Simulation summary

crystal & space group & system & method & remark & result & measured \\
\hline
Sc3In3Ga2N8 & P2/m & (010) biaxial strain, ε_∥ = +2.4%, ε_⊥ = 0 & r²SCAN & doubtful: two programs disagree under PBEsol & strain energy 18.62 meV atom⁻¹ & - \\
LiScC & F-43m & -2% uniaxial strain parallel to [111] & DFT-LDA & - & average volume per atom 11.8 Å³ per atom & - \\
CsRbPb2STe2 & Cm & +1.8% shear strain between [001] and [010] & GGA-PBEsol & doubtful & average electronic part of the relative permittivity 7.038; orientationally averaged refractive index in the long-wavelength limit 2.653 & - \\
Ba4LaNd3N4 & I4mm & - & HSE & - & magnetization M 0.76 μ_B/atom & - \\
HfSi5C6 & R3 & (0001) biaxial strain, ε_∥ = +3%, ε_⊥ = 0 & evGW@r²SCAN & - & calculated bandgap 2.38 eV & - \\
VAu3 & Pm-3m & - & PBEsol+DMFT & - & maximum dynamically screened moment of a d shell in the paramagnetic state 3.336 μB; largest instantaneous d-shell magnetic moment 3.488 μB & - \\
Na2HgS2 & I4/mmm & - & N12 & - & ε(0) 7.0 & - \\
HfRh3B & Pm-3m & - & AM05 & without LO-TO splitting & top zone-centre optical mode 608 cm-1 & - \\
Mn5Fe & P-62m & shear strain of +3.38% between the [11-20] and [1-100] directions & HSE & - & lowest optical phonon frequency at Γ (imaginary shown as negative) -749.4 cm-1 & - \\
MgCdGe2P3As & P1 & +4.5% uniaxial strain along [010], other dimensions held & HSE & - & calculated bandgap 1.55 eV & - \\
Y2ScCu2AgO6 & C2 & - & MACE-MPA-0+D3(BJ) (machine-learned potential) & - & G_VRH 33.25 GPa; Young's modulus E in the Hill approximation 90.86 GPa; max. Γ phonon freq. (computed cell) 613.6 cm-1; enthalpy of mixing ΔH_mix from the C2/m end members Y2ScCu3O6 and Y2ScAg3O6 16.40 meV atom⁻¹; polycrystalline Poisson's ratio ν (Hill average) 0.366; v_L (polycrystal) 5.554 km/s & - \\
MgBeSn2P2As2 & P1 & - & PET-OMat-S (machine-learned potential) & - & average volume per atom 24.0 Å³ per atom & - \\
CaGe2O5 & P-1 & (100) in-plane biaxial strain of -1% & PET-OMat-S (machine-learned potential) & - & average volume per atom 11.7 Å³ per atom & unstrained CaGe2O5 (P-1): volume = 11.35 Å³/atom (diffraction) \\
CuAu2BiIn & P3m1 & - & GGA-PBEsol & - & mass per unit volume 12.61 g/cc; mean nearest-neighbour (NN) spacing 2.735 Å; a-axis lattice constant 4.519 Å; lattice constant c 5.819 Å; mean distance d_avg of the 8 nearest atoms from the Bi site 3.008 Å & - \\
ordered CdS0.5Se0.5 & P-4m2 & (110) biaxial strain, ε_∥ = +4.5%, ε_⊥ = 0 & GGA-PBEsol & - & strain energy 35.66 meV atom⁻¹; mean in-plane stress (negative in compression) 4.389 GPa & - \\
Cs2YbCl4 & I4/mmm & (001) biaxial strain, ε_∥ = +1.5%, ε_⊥ = 0 & r²SCAN & - & lowest optical phonon frequency at Γ (imaginary shown as negative) 35.14 cm-1 & - \\